| Compound | Space group | System | Method | Calculated VBM–CBM gap [eV] | experiment |
|---|---|---|---|---|---|
| zincblende gallium mononitride | F-43m | strained +2.4% in shear between [110] and [001] | HSE | 2.9 | unstrained GaN (zincblende, F-43m): band gap = 3.3 eV (0 K, direct) |
| α-Bi2SeO5 | Aem2 | (100) in-plane biaxial strain of -0.8% | RS-DDH | 4.5 | - |
| RbKAuBi | P21/m | - | HSE | 1.4 | - |
| Cu2O | Pn-3m | - | HSE | 2.1 | band gap = 2.1 eV (298 K) |
| Rb2MgI3Cl | Immm | - | GGA-PBEsol | 3.2 | - |
| Ga5AlAs4Sb2 | Pmm2 | lattice fixed to that of Ga5AlP4Sb2 | HSE | 1.1 | - |
| B2 PdAl | Pm-3m | (001) in-plane biaxial strain of +1.2% | SG4 | 0.0 | - |
| A15 V3Sb | Pm-3n | - | r²SCAN+SOC | 0.0 | band gap = 0 eV (A15, a metal, no gap) |
| La2ZnGa3Al4 | P-4m2 | - | GGA-PBEsol | 0.0 | - |
| Sc2SSeH2 | P-3m1 | - | HISS+SOC | 2.1 | - |
| Na2CuGaF6 | C2/m | - | Hartree-Fock | 13.5 | - |
| InAl3N2As2 | P3m1 | (11-20) biaxial strain, ε_∥ = +1%, ε_⊥ = 0 | HSE | 0.0 | - |
| CuAgB2O4 | C2 | - | r²SCAN+rVV10 | 1.9 | - |
| In3N2 | C2/m | - | SCAN+rVV10 | 0.0 | - |
| MnHfF6 | R-3 | - | HSE | 5.9 | - |
| Mg2Zn3O5 | I4/mmm | (001) in-plane biaxial strain of +2% | HSE | 3.3 | Zn0.6Mg0.4O (alloy, wurtzite, P63mc): optical gap = 4.35 eV (film, 298 K, approximate, excitonic absorption edge, barrier layers, optical transmittance) |
| Hg2Cu3 | C2/m | - | HISS | 0.0 | - |
| SnCd4Se5 | I-4 | - | B3LYP | 2.2 | - |
| Rb2Li2CaZnSe4 | C222 | +2.25% shear strain between [010] and [001] | PBE0 | 3.7 | - |
| chalcopyrite silver aluminium diselenide | I-42d | - | HSE | 2.3 | band gap = 2.7 eV (powder, diffuse reflectance) |
| TeS2 | R-3m | - | PBEsol+SOC | 0.2 | - |
| GaAlB2P4 | Pm | (100) biaxial strain, ε_∥ = -2.4%, ε_⊥ = 0 | MGGAC | 0.9 | - |
| Cs2H2FCl3 | Fmm2 | [100] axis strained uniaxially by -1.2% | HSE | 6.2 | - |
| In4Ga2P5As | P3m1 | - | SCAN0 | 1.7 | - |